First-principles data

With LDA, we obtain for Ti<sub>3</sub>VC<sub>2</sub>P<sub>2</sub> in P3m1 (remark: doubtful: it includes the strain energy of another functional's geometry) a ΔE<sub>f</sub> of -1.0 eV/atom.
Calculations on TeAsI in P2<sub>1</sub>/m with HSE06+D3(BJ) yield a calculated band gap E<sub>g</sub> of 1.2 eV.
With PBEsol, we obtain for Cr3Si-type Nb<sub>3</sub>Rh ((111) biaxial strain, ε = +1%) a calculated band gap E<sub>g</sub> of 0.0 eV. In experiments on unstrained Nb3Rh (A15, Pm-3n), the band gap is 0 eV (a metal, no gap).
Calculations on C11b Ti<sub>2</sub>Pd ([100] axis strained uniaxially by -0.75%) with PET-OMAD-S (machine-learned potential) (remark: without LO-TO splitting) yield a highest Γ-point phonon frequency of 311 1/cm.
With PBEsol, we obtain for LaRhTe in F-43m (remark: doubtful) a total (electronic + ionic) dielectric constant of 23.
Calculations on KTl<sub>2</sub>TaO<sub>4</sub> in Cm (-1.5% biaxial strain in (001), no Poisson relaxation) with HSE06 yield a calculated band gap E<sub>g</sub> of 3.8 eV.
With PBEsol, we obtain for LiNbO3-type MgTiO<sub>3</sub> ([11-20] axis strained by +2%, remaining dimensions unchanged) (remark: without LO-TO splitting) a highest Γ-point phonon frequency of 769 1/cm. When unstrained MgTiO3 (R-3) is measured, the highest zone-centre phonon is 714 cm⁻¹ (powder, 293 K, Raman spectroscopy).
Calculations on CaMg<sub>5</sub>P<sub>4</sub> in P-3m1 with PET-OMAD-S (machine-learned potential) yield a ΔE<sub>f</sub> of -0.8 eV/atom.
With r²SCAN, we obtain for Ti in P6/mmm ([0001] axis strained uniaxially by -0.75%) a frequency of the lowest Γ-point optical mode (negative values denote imaginary frequencies) of 151.7 1/cm.
Calculations on Ga<sub>3</sub>AlN<sub>4</sub> in I-42m with HSE06 yield a calculated minimum direct band gap of 3.626 eV. In the lab, Ga3AlN4 (alloy, P63mc) shows a band gap of 3.95 eV (film, 106 nm, 300 K, spectroscopic ellipsometry).
With HSE06+BSE, we obtain for Mg<sub>2</sub>SeTe in I-42d ((001) biaxial strain, ε = -2.4%) a 589 nm refractive index with excitonic contributions included of 2.565.
With HSE06, we obtain for Ca<sub>2</sub>H<sub>2</sub>BrI in P4mm a bulk modulus of 12 GPa.
With rMS-RPBEl, we obtain for TeO<sub>2</sub> in Fdd2 a cell volume per atom of 18 A^3/atom. In experiments on TeO2 (P41212), the volume is 14.70 Å³/atom (diffraction).
With r²SCAN, we obtain for GaAl<sub>2</sub>N<sub>3</sub> in Imm2 (remark: without LO-TO splitting) a highest Γ-point phonon frequency of 729 1/cm.
Calculations on CaS<sub>2</sub> in Immm with MACE-MPA-0 (machine-learned potential) (remark: without LO-TO splitting) yield a highest Γ-point phonon frequency of 445 1/cm.
With LDA, we obtain for ScGaN<sub>2</sub> in R-3m (2.5 GPa) a calculated band gap E<sub>g</sub> of 1.3 eV.
With OFR2, we obtain for TaW<sub>4</sub> in R-3m (+2% biaxial strain in (11-20), no Poisson relaxation) a DOS near E<sub>F</sub> (about ±0.2 eV) of 0.390 states/eV per atom, an E(ε) − E(0) of 24.80 meV per atom and a mean in-plane normal stress in the tension-positive convention of 12.27 GPa.
With r²SCAN, we obtain for Au<sub>2</sub>ZnSiSe<sub>4</sub> in I-4 (remark: doubtful: the gap is so narrow that the bands may be inverted) a hole eff. mass (directional harmonic avg.) of 0.134 m_0.
Calculations on Zr2GeS5Te in Cm with r2SCAN+rVV10 yield a largest normal-mode wavenumber at the simulation cell's Brillouin-zone center of 372.3 1/cm and a formation energy referenced to the P31m phases of Ge<sub>3</sub>S<sub>5</sub>Te and Zr<sub>3</sub>S<sub>5</sub>Te of 41.08 meV per atom.
Calculations on YAlO3 in Imma with DD-r2SCANH yield a calculated band gap E<sub>g</sub> of 7.2 eV.
With r²SCAN, we obtain for Y<sub>2</sub>ScGaN in P4/mmm a c-axis resistivity–mean free path product of 21.23 10⁻¹⁶ Ω m².
Calculations on KNS<sub>3</sub> in R3m with HSE06 yield an elastic tensor component C<sub>44</sub> of -1.85 GPa.
With r²SCAN, we obtain for PbB<sub>2</sub>ZrS<sub>3</sub>O<sub>3</sub> in P1 a cell parameter a of 5.598 Å, a unit cell dimension b of 5.629 Å, a lattice constant c of 7.017 Å, a density of 4.451 g/cm3 and a ⟨d<sub>NN</sub>⟩ of 1.707 Å.
Calculations on PtAuNi<sub>2</sub>Si<sub>2</sub> in P3m1 with PBEsol yield an elastic tensor component C<sub>33</sub> of 177.5 GPa, an elastic tensor component C<sub>44</sub> of 27.42 GPa, an orientationally averaged unscreened plasma frequency of 5.471 eV, a Drude ħω_p (ab-plane component) of 5.970 eV, a Drude plasma frequency for light polarized along c of 4.300 eV and a direction-averaged resistivity scaling figure of merit (ρ<sub>0λ</sub>) of 11.62 10⁻¹⁶ Ω m².
With LDA, we obtain for Al<sub>2</sub>PSbO<sub>8</sub> in Cmmm (remark: doubtful: it includes the strain energy of another functional's geometry) a ΔE<sub>f</sub> of -2.7 eV/atom.
With r²SCAN, we obtain for VHfCN in P4/nmm a calculated band gap E<sub>g</sub> of 0.0 eV.
With PBEsol, we obtain for BaCaBi2O4I2 in Amm2 a Voigt–Reuss–Hill shear modulus of 21.72 GPa, a VRH Young's modulus of 55.40 GPa, a largest normal-mode wavenumber at the simulation cell's Brillouin-zone center of 520.1 1/cm, a formation energy referenced to the Cmcm phases of CaBiO<sub>2</sub>I and BaBiO<sub>2</sub>I of 11.10 meV per atom, a VRH Poisson's ratio of 0.276 and a polycrystalline P-wave velocity of 3.243 km s⁻¹.
Calculations on LiYTe2 in R-3m with PBEsol yield a density of 5.314 g/cm3, a ⟨d<sub>NN</sub>⟩ of 3.001 Å, a cell parameter a of 4.272 Å, a lattice constant c of 20.82 Å and an average of the 6 shortest interatomic distances from the Te site of 3.016 Å.
With HSE06, we obtain for Ru<sub>2</sub>GaP in P4/mmm (in the unit cell of Ru<sub>2</sub>AlP) a calculated band gap E<sub>g</sub> of 0.0 eV.
With r2SCAN+rVV10, we obtain for ZrV2S2Se4 in C2/m (remark: without LO-TO splitting) a highest Γ-point phonon frequency of 363 1/cm.
With r2SCAN-L, we obtain for Ta<sub>2</sub>Ru in P-3m1 a calculated band gap E<sub>g</sub> of 0.0 eV.
Calculations on K<sub>3</sub>NaN<sub>4</sub>Cl<sub>2</sub> in Cm with PBEsol yield a cell volume per atom of 21 A^3/atom.